DFT results

Na₂ZnSn₂S₆ [Fdd2] by r²SCAN, corrected for spin-orbit coupling => enthalpy of formation -0.85 eV/atom
K₃NaSn₃Se₈ [P4/nbm] by PBE0 => enthalpy of formation -0.88 eV/atom
ZrAu₂ [I4/mmm] by vdW-DF2 => enthalpy of formation -0.56 eV/atom
LaCuOS [P4/nmm] by revPBE+D3 => enthalpy of formation -2.07 eV/atom
vysotskite (PdS) by PET-OMATPES (a learned potential that was trained on r²SCAN), at its own relaxed structure and not DFT's => enthalpy of formation -0.46 eV/atom [measured: formation enthalpy = -75 kJ/mol, or -0.389 eV/atom]
LiNb₃O₈ [P2₁/c] by DFT-HSE06 => enthalpy of formation -2.72 eV/atom
olivine-type Mg₂GeSe₄ by optB88-vdW => enthalpy of formation -0.89 eV/atom
Th3N4 [R-3m] by PET-MAD (a learned potential that was trained on r²SCAN), at its own relaxed structure and not DFT's => enthalpy of formation -1.84 eV/atom [measured: formation enthalpy = -1315 kJ/mol (298.15 K, National Bureau of Standards evaluation of thermochemical measurements)]